{"compound": "In4Pt5Sc2", "space_group": "P-3m1", "method": "r2SCAN meta-GGA", "average volume per atom [Å³ per atom]": 18.7}
{"compound": "Os2OCl8", "space_group": "P-1", "method": "HSE06+D3", "average volume per atom [Å³ per atom]": 23.4}
{"compound": "BaNbS3", "space_group": "P63/mmc", "method": "r2SCAN meta-GGA", "average volume per atom [Å³ per atom]": 23.7}
{"compound": "TiSnO3", "space_group": "R-3", "method": "r2SCAN+U", "average volume per atom [Å³ per atom]": 16.2}
{"compound": "RbAlC2N4", "space_group": "I4/mcm", "method": "r2SCAN meta-GGA", "average volume per atom [Å³ per atom]": 16.6}
{"compound": "SrCaVO4", "space_group": "I4mm", "method": "r2SCAN+U", "average volume per atom [Å³ per atom]": 12.8}
{"compound": "NbLiCs2S4", "space_group": "Fddd", "method": "r2SCAN+rVV10", "average volume per atom [Å³ per atom]": 31.6, "measured": "NbLiCs2S4 (P-1): volume = 30.37 Å³/atom (diffraction)"}
{"compound": "Ru2LiNaO6", "space_group": "R-3", "method": "r2SCAN meta-GGA", "average volume per atom [Å³ per atom]": 10.2}
{"compound": "Cu3NiN", "space_group": "Pm-3m", "method": "DFT (PBEsol)", "average volume per atom [Å³ per atom]": 10.6}
{"compound": "Ta2BSe2", "space_group": "P-3m1", "method": "HSE06+D3", "average volume per atom [Å³ per atom]": 16.7}
{"compound": "PaCe", "space_group": "I41/amd", "method": "r2SCAN meta-GGA", "average volume per atom [Å³ per atom]": 25.3}
{"compound": "BiIrSe2S", "space_group": "Pnma", "method": "r2SCAN+rVV10", "average volume per atom [Å³ per atom]": 21.8}
{"compound": "TcVBr6", "space_group": "P42/m", "method": "r2SCAN+U+rVV10", "average volume per atom [Å³ per atom]": 28.6}
{"compound": "KF3", "space_group": "R-3m", "method": "r2SCAN meta-GGA", "average volume per atom [Å³ per atom]": 21.3}
{"compound": "Rb2GeSe3", "space_group": "C2/m", "method": "r2SCAN+rVV10", "average volume per atom [Å³ per atom]": 33.5, "measured": "volume = 33.99 Å³/atom (diffraction)"}
{"compound": "CrInCs2Cl6", "space_group": "Cmmm", "method": "r2SCAN+U", "average volume per atom [Å³ per atom]": 30.1}
{"compound": "CrB-type ScSi", "space_group": "Cmcm", "method": "r2SCAN meta-GGA", "average volume per atom [Å³ per atom]": 18.1}
{"compound": "VNbCrO6", "space_group": "P42nm", "method": "r2SCAN+U", "average volume per atom [Å³ per atom]": 10.5}
{"compound": "Cd2BaSb2", "space_group": "I4/mmm", "method": "r2SCAN+rVV10", "average volume per atom [Å³ per atom]": 30.5}
{"compound": "RbF·2H2O", "space_group": "Fmm2", "method": "r2SCAN meta-GGA", "average volume per atom [Å³ per atom]": 11.1}
{"compound": "LuMn2Ge2", "space_group": "I4/mmm", "method": "r2SCAN meta-GGA", "average volume per atom [Å³ per atom]": 17.2}
{"compound": "Mg4SiTe2", "space_group": "P3m1", "method": "r2SCAN+rVV10", "average volume per atom [Å³ per atom]": 28.4}
{"compound": "Bi3Gd3O8Cl2", "space_group": "P4mm", "method": "DFT (PBE)", "average volume per atom [Å³ per atom]": 17.6}
{"compound": "Sc2AgSbTe2", "space_group": "P3m1", "method": "DFT (PBE)", "average volume per atom [Å³ per atom]": 28.3}